DFT results

Rb2AgTlI4 (space group P2/m) was studied in DFT (r2SCAN), where its electron effective mass equals 0.45 electron masses.

ordered Hf0.25Ti0.75N (space group Pmm2) was studied in DFT (r2SCAN), where its formation energy equals -1.8 eV per atom.

Within PET-OMAD-S (machine-learned potential), SrGaAlTeSe3 (space group Aem2) is found to have a volume of 27 Å³ per atom.

Ni5GaAs (space group P4/mmm) was studied in DFT (PBEsol) (remark: without LO-TO splitting), where its highest zone-center phonon equals 315 cm⁻¹.

K2SiGeH6 (space group Pm) was studied in DFT (r2SCAN), where its hole mass (harmonic mean over directions) equals 1.227 m_e.

Within DFT (PBEsol), Mn3Co4Si (space group I4/mmm) is found to have a magnetic moment of 1.6 μB per atom.

Within DFT (PBEsol), Cu2ZnI4 (space group P-42m) is found to have a formation energy of -0.5 eV per atom.

Within DFT (r2SCAN), YPb2NbO6 (space group C2/m) is found to have a lowest optical phonon at the zone centre (negative if imaginary) of -59.53 cm⁻¹, a mean electronic relative permittivity of 5.914 and a long-wavelength refractive index (mean over directions) of 2.432.

Within SG4, ordered AlSeBr0.25Cl0.25I0.5 (space group P1) (remark: doubtful) is found to have a hole mass (harmonic mean over directions) of 0.682 m_e.

LuCoPO (space group P4/nmm) was studied in DFT-LDA, where its magnetic moment equals 0.1 μB per atom.

Lu2ZrIn (space group P4/mmm) (on the lattice of Sc2ZrIn) was studied in DFT (PBEsol) (remark: doubtful), where its mean Fermi velocity equals 3.074 10⁵ m/s.

tetragonal BaMoO4 was studied in DD-r2SCANH, where its calculated smallest direct gap equals 6.840 eV. In the lab, BaMoO4 (I41/a) shows a band gap of 4.43 eV (Urbach fit of absorption edge).